DFT results

- NbI5 (P-1): r²SCAN-L unit-cell edge length a 7.248 Å, b lattice parameter 7.845 Å, lattice constant c 10.594 Å, unit-cell parameter α 109.28 degrees, crystallographic angle β 91.07 degrees, γ 116.09 degrees [lab value: a = 7.591, b = 10.322, c = 6.977 Å (X-ray diffraction, on the paper's own axes)]
- fcc iridium (Fm-3m): vdW-DF3-opt2 bulk modulus B0 367 GPa [lab value: bulk modulus 339 GPa (fcc, high-pressure powder XRD)]
- rock-salt SmTe (Fm-3m), 4f electrons in the valence: PBE C33 97.5 GPa, C44 15.0 GPa, C66 15.0 GPa
- orthorhombic CsTmCdTe3 (Cmcm): LAK cell volume per atom 39.2 Å³/atom [lab value: volume 36.54 Å³/atom (293 K, diffraction)]